First-principles data

Calculations on AlCuTi (space group Imma) with HSE06 yield a net spin moment of 0.49 μB per atom.
With PBEsol+D3, we obtain for CdNa2SiSe2Te2 (space group C2) (at the lattice parameters of Ag2CdSiSe2Te2) a theoretical band gap of 1.07 eV.
Calculations on TeO2 (space group C2) (+3% biaxial strain in (100), no Poisson relaxation) with r²SCAN+SOC yield a theoretical band gap of 3.46 eV. Measurements on unstrained TeO2 (α, P41212) find an optical gap of 3.75 eV.
Calculations on Ga5CuO8 (space group F-43m) with HSE06 yield a net spin moment of 0.00 μB per atom.
With PBEsol, we obtain for NaBC (space group P63/mmc) (ε_biax = +1.5% in the (0001) plane) a lowest ω_opt(Γ) (< 0 if imaginary) of 154.2 cm^-1.
Calculations on Ti2S (space group P63/mmc) with MACE-MPA-0 (machine-learned potential) (remark: without LO-TO splitting) yield a top zone-centre optical mode of 320 cm^-1.
With PBE0-1/3+SOC, we obtain for KBrF2 (space group P63/mmc) a volume of 24.3 Å^3/atom.
With HSE12, we obtain for Hf2ZrVN4 (space group P3m1) a theoretical band gap of 0.00 eV.
With SevenNet-l3i5 (machine-learned potential), we obtain for Ni2TaB2 (space group I4/mmm) a bulk elastic modulus of 263 GPa.
Calculations on Ga2AlInN3As (space group Pm) with PBEsol yield an electronic DOS in a window of about ±0.2 eV centered on the Fermi energy of 0.085 states/eV per atom.
Calculations on ZnCaBaAs2 (space group Cmc21) with MACE-MPA-0+D3(BJ) (machine-learned potential) yield a volume of 26.1 Å^3/atom.
Calculations on Ag3ScCa2 (space group P4/mmm) with r²SCAN+D3(BJ)+SOC yield a volume of 22.5 Å^3/atom.
With HISS, we obtain for In3AlP4 (space group R3m) a volume of 23.9 Å^3/atom.
With PBEsol, we obtain for Be2Cd2STe3 (space group P3m1) a formation energy of -0.28 eV atom⁻¹.
With LDA, we obtain for C3BrN (space group P21/m) (P = 2 GPa) a theoretical band gap of 2.57 eV.
Calculations on Na3ScO3 (space group Pm-3m) with OFR2 yield a volume of 12.6 Å^3/atom.
With PBEsol, we obtain for HfZr4Zn (space group P4/mmm) an electrical resistivity at 300 K of 65.9 micro-ohm cm.
Calculations on WGeSi (space group P4/mmm) with optB88-vdW (remark: doubtful: it includes the strain energy of another functional's geometry) yield a formation energy of 0.14 eV atom⁻¹.
Calculations on SrPbHf2O6 (space group Imm2) with PBEsol yield a volume of 13.6 Å^3/atom.
Calculations on PtSiS (space group Pca21) with r²SCAN-L yield a theoretical lowest direct band-gap energy E_dir of 1.653 eV.
Calculations on scheelite-type MoCaO4 with PBEsol (remark: without LO-TO splitting) yield a top zone-centre optical mode of 873 cm^-1. Measurements on MoCaO4 (I41/a) find a highest zone-centre phonon of 877 cm⁻¹ (Raman spectroscopy).
Calculations on Mg4Ca2Te3S3 (space group C2/m) with PBEsol yield a direction-averaged optical dielectric constant of 6.741 and an isotropically averaged refractive index n(λ → ∞) of 2.596.
Calculations on VNiCoSi3 (space group I212121) with AM05 yield a volume of 12.8 Å^3/atom.
Calculations on WCa3O6 (space group C2/m) ([100] axis strained uniaxially by -3%) with AK13 yield a direction-averaged optical dielectric constant of 3.841 and an isotropically averaged refractive index n(λ → ∞) of 1.960.